First-principles data

1. Ga6N2PAs3 in P1, O_N center (site 2 of 2), on 1 of 4 sublattice sites: r2SCAN meta-GGA lattice constant a 3.822 Å, lattice constant b 6.414 Å, lattice constant c 9.769 Å, mean distance from the doped site to its 4 nearest neighbours 2.249 Å, change in volume per atom 2.296 %
2. Mo3VSe4Te4 in P3m1, S_Te center (site 4 of 4), 25% S doping: r2SCAN+rVV10 lattice constant a 3.382 Å, lattice constant c 26.71 Å, mean distance from the doped site to its 3 nearest neighbours 2.450 Å, change in volume per atom -4.218 %
3. SrRu2GeAs in I4mm, Fe substituting for Ru, 1 in 10: r2SCAN meta-GGA lattice constant a 4.232 Å, lattice constant c 10.65 Å, mean distance from the doped site to its 4 nearest neighbours 2.347 Å, change in volume per atom -0.751 %
4. monoclinic sodium aluminum hexafluoride: HSE06 hybrid DFT lattice constant a 5.407 Å, lattice constant b 5.618 Å, lattice constant c 9.472 Å; vs experiment: a = 5.392, b = 5.601, c = 7.756 Å (monoclinic alpha phase, powder, 5 K, P21/n setting, neutron diffraction, on the paper's own axes)
5. bismuth orthoniobate in I41/a: HSE06 hybrid DFT lattice constant a 5.312 Å, lattice constant c 11.36 Å, density 7.583 g/cm³, mean distance to the nearest neighbour 1.955 Å, shortest distance between two atoms 1.860 Å; vs experiment: BiNbO4 (phase not stated): density = 7.297 g/cm³ (from XRD lattice parameters)
6. cadmium diiodide, Al_Cd center in a sheet, on 1 of 12 sublattice sites: r2SCAN meta-GGA lattice constant a 4.276 Å, height between the outermost atoms 3.438 Å, mean distance from the doped site to its 6 nearest neighbours 2.959 Å, change in area per atom -0.544 %
7. Pb3CdS2Te2 in Pm, In_Pb center (site 3 of 3), 8.33% In doping: r2SCAN meta-GGA lattice constant a 7.493 Å, lattice constant b 4.399 Å, lattice constant c 7.582 Å, mean distance from the doped site to its 6 nearest neighbours 3.169 Å, change in volume per atom 0.489 %
8. Ru3Sn7 in Im-3m, In substituting for Sn (4-fold site), 3.57% In: r2SCAN meta-GGA lattice constant a 9.406 Å
9. NiAuIn4 in P4/mmm: r2SCAN meta-GGA lattice constant a 4.450 Å, lattice constant c 6.504 Å, density 9.217 g/cm³, mean distance to the nearest neighbour 2.708 Å, shortest distance between two atoms 2.682 Å
10. SiN2 in Pa-3, Cd substituting for Si, 25% Cd: DFT (PBEsol) lattice constant a 4.616 Å, mean distance from the doped site to its 6 nearest neighbours 2.144 Å, change in volume per atom 12.26 %
11. Hf3Zr2C4N in R-3m, O_N center, on 1 of 4 sublattice sites: r2SCAN meta-GGA lattice constant a 3.290 Å, lattice constant c 40.16 Å, mean distance from the doped site to its 6 nearest neighbours 2.386 Å, change in volume per atom 0.057 %
12. ScNi2Ag in P4/mmm, Ti_Sc center, on 1 of 8 sublattice sites: r2SCAN meta-GGA lattice constant a 3.977 Å, lattice constant c 3.546 Å, mean distance from the doped site to its 12 nearest neighbours 2.657 Å, change in volume per atom -0.605 %